Calculated properties

monoclinic InGa3N3Sb (Cm, no. 8) by r2SCAN+D4+SOC (remark: doubtful: it includes the strain energy of another functional's geometry) → formation energy -0.18 eV per atom
LiMnAu4Zn2 (P4/mmm) by PBEsol+DMFT (remark: not the ground state) → largest screened d-shell local moment in the paramagnetic phase 3.765 Bohr magnetons, maximum equal-time d-shell moment 3.861 Bohr magnetons
orthorhombic CsYHgSe3 (Cmcm, no. 63), uniaxial strain ∥ [010]: -0.75% by DFT-PBEsol → me* 0.21 m₀
hexagonal Ti (P6/mmm, no. 191) by DFT-HSE06 (remark: doubtful: the average over energy may be far from the value at the Fermi level itself, and can even change the other way) → near-Fermi-level density of states (DOS, window half-width ≈ 0.2 eV) 0.469 states/eV per atom
ZrSn2O6 (P-31m) by DFT-PBEsol → incompressibility 193 GPa
TiZr3S4Se4 (P3m1), +1% uniaxial strain along [1-100], other dimensions held by r2SCAN+D3(BJ) → calculated band gap Eg 0.53 eV
monoclinic AgAu3In (C2/c, no. 15) by DFT-HSE06 → calculated band gap Eg 0.00 eV
orthorhombic RbNa2Bi (Pmmn, no. 59) by SG4 → G_Hill 6.33 GPa, VRH-averaged elastic modulus E 15.94 GPa, Poisson's ratio (Hill) 0.260, vL (polycrystal) 2.278 km/s, transverse wave speed cT in a polycrystalline solid 1.298 km/s, elastic-constant Debye temperature TD 128.2 K
Rh2Al3 (I4/mmm) by RPA@r2SCAN → formation energy -0.87 eV per atom
A15 V3Sn, uniaxial strain ∥ [111]: -2.4% by BEEF-vdW → atomic volume 15.3 Å³/atom [measured: unstrained V3Sn (Pm-3n): volume 15.39 Å³/atom (diffraction)]
cubic Rb2AgRuF6 (Fm-3m, no. 225) by MS1 (remark: doubtful: it includes the strain energy of another functional's geometry) → formation energy -2.00 eV per atom
orthorhombic PbSn2HgSe4 (Imma, no. 74), Imma chemical order, 46% hetero-pairs by TM (remark: doubtful: it includes the strain energy of another functional's geometry) → ΔE relative to the P2/m configuration 0.532 meV atom⁻¹
orthorhombic MgS (Cmcm, no. 63) by DD-RSH-CAM → calculated Eg (direct) 4.918 eV
monoclinic Ni3AgSn2Sb (Cm, no. 8), -3% biaxial strain parallel to (100) by DFT-r2SCAN → unit-cell parameter a 12.48 Å, lattice constant b 4.000 Å, c 4.901 Å, calculated density 9.016 g/cm3, average nearest-neighbor distance 2.511 Å, shortest Ni–neighbor distance in the first coordination shell 2.461 Å
C20H10N2 (P-1), at 6 GPa by evGW0@r2SCAN → calculated Eg (direct) 1.818 eV
tetragonal CaIn2S4 (I422, no. 97) by MACE-MPA-0 (machine-learned potential) (remark: without LO-TO splitting) → highest Γ-point phonon frequency 349 cm⁻¹